In experiments on MgS (Fm-3m), the volume is 17.61 Å³/atom (diffraction).
Task: estimate the SCAN result for rock-salt MgS in Fm-3m.
Answer: V/N 17.6 Å^3/atom

Q: What does hybrid DFT (HSE06) give for ordered Ba0.5Ca0.5Al2O4 in Pm (ε_biax = -1.5% in the (100) plane)?
A: The calculated E_g (direct) is 6.252 eV, the median optical transition energy is 14.08 eV, the elastic strain energy is 4.759 meV atom⁻¹ and the average of the two in-plane principal stresses (tension taken as positive) is -4.388 GPa.

Task: estimate the DFT-PBEsol result for WCu3 in I4/mmm.
Answer: E_f 0.44 eV/atom

Task: estimate the DFT (r2SCAN) result for CaNiF6 in R-3 (+3.6% (11-20) biaxial strain, out-of-plane dimension fixed).
Answer: median optical transition energy 5.185 eV, elastic strain energy 5.372 meV atom⁻¹ and average of the two in-plane principal stresses (tension taken as positive) 2.474 GPa

Q: What does PET-OMat-S (machine-learned potential) give for Ag2Au5 in R-3m?
A: The E_f is -0.03 eV/atom.

Q: What does PET-OMat-S (machine-learned potential) give for HgPb4S3Se2 in I4/mmm (remark: without LO-TO splitting)?
A: The highest phonon wavenumber at q = 0 (without LO–TO splitting) is 274 cm^-1.

Q: What does DFT (LDA) give for CoNi3SiGe in P-6m2?
A: The DOS within ~0.2 eV of E_F is 0.620 states/eV per atom.

Q: What does TM give for BaRhF6 in R-3m?
A: The DOS within ~0.2 eV of E_F is 0.688 states/eV per atom, the spin polarization near the Fermi level is -98.82 % and the highest spin magnetic moment among all atomic sites is 0.655 μB.

Q: What does r2SCAN+D3(BJ) give for C9H5N in P-1 (under 2 GPa pressure) (remark: doubtful)?
A: The effective mass of electrons is 2.72 m₀.

Q: What does r2SCAN+D3(BJ) give for C14N2H6SeS in P1 (under 1.5 GPa pressure)?
A: The a-axis lattice constant is 3.660 Å, the unit cell dimension b is 5.660 Å, the c is 12.12 Å, the calculated density is 2.098 g/cm^3, the average nearest-neighbor distance is 1.252 Å and the min. Se–1NN distance is 1.860 Å.

Task: estimate the DFT-PBEsol result for In2BiAs in P-4m2.
Answer: softest optical mode frequency at q = 0 (negative if unstable) 31.25 cm^-1

Q: What does PBEsol+DMFT give for MnFe4Pt3 in Pm?
A: The calculated E_gap is 0.00 eV.

Q: What does DFT-PBEsol give for LuFeNS in P4/mmm (remark: not the ground state; without LO-TO splitting)?
A: The highest phonon wavenumber at q = 0 (without LO–TO splitting) is 358 cm^-1.

Q: What does SCAN give for Mg2Hg4SSe5 in P3m1 (remark: doubtful: it includes the strain energy of another functional's geometry)?
A: The E_f is -0.63 eV/atom.

Task: estimate the hybrid DFT (HSE06) result for Ag3LaAs2 in P-3m1.
Answer: calculated E_g (direct) 0.444 eV and median optical transition energy 2.436 eV

Task: estimate the MACE-MPA-0 (machine-learned potential) result for Cr2NiB2 in Immm.
Answer: incompressibility 275 GPa

Q: What does SOGGA11 give for C4H5N3S in P-1 (remark: doubtful: it includes the strain energy of another functional's geometry)?
A: The E_f is 0.10 eV/atom.

Q: What does PET-OMat-S (machine-learned potential) give for Ni4CoAl5 in P4/mmm?
A: The E_f is -0.64 eV/atom.

Q: What does hybrid DFT (HSE06) give for BaCaSeTe in Cm?
A: The V/N is 34.5 Å^3/atom.

Task: estimate the DFT (r2SCAN) result for KBaBi in P-62m.
Answer: V/N 42.8 Å^3/atom

Q: What does BEEF-vdW give for La4Ni8AgAuSb6 in I-42m?
A: The calculated E_gap is 0.00 eV.

Q: What does DFT (r2SCAN) give for Ba2Ti13O22 in Cmce?
A: The E_f is -3.24 eV/atom.

Task: estimate the DFT (r2SCAN) result for TaCrNb2C4 in C2/m (remark: doubtful: it includes the strain energy of another functional's geometry).
Answer: E_f -0.50 eV/atom

In the lab, ZnSiAs2 (I-42d) shows a smallest direct gap of 2.13 eV (300 K, A transition, electroreflectance).
Q: What does HSEsol give for chalcopyrite ZnSiAs2 in I-42d?
A: The calculated E_g (direct) is 1.728 eV.

Task: estimate the hybrid DFT (HSE06) result for RuCo5 in P-62m.
Answer: calculated E_gap 0.00 eV

Task: estimate the hybrid DFT (HSE06) result for orthorhombic BaTiO3 (+3% shear deformation between [010] and [100]).
Answer: average nearest-neighbor distance 2.045 Å, min. Ba–1NN distance 2.750 Å and longest Ba–neighbour distance in the first coordination sphere 2.995 Å

Task: estimate the DFT-PBEsol result for wurtzite-derived BeSiN2.
Answer: E_f -1.30 eV/atom

Q: What does rev-vdW-DF2 give for WMoSTe3 in P3m1?
A: The E_f is -0.31 eV/atom.

Task: estimate the hybrid DFT (HSE06) result for SrPd5Ga2 in Immm.
Answer: V/N 18.1 Å^3/atom

Task: estimate the DFT-PBEsol result for Ca3Ag3AsP2 in P-6.
Answer: E_f -0.81 eV/atom

Task: estimate the hybrid DFT (HSE06) result for ordered Mg0.25Cd0.75S0.75Se0.25 in Fmmm.
Answer: V/N 20.4 Å^3/atom

Task: estimate the MACE-MPA-0 (machine-learned potential) result for Ta3VCo2 in Fmm2 (+1.5% [001] uniaxial strain, lateral dimensions fixed).
Answer: elastic strain energy 3.577 meV atom⁻¹ and σ_uniaxial (tensile > 0) 4.953 GPa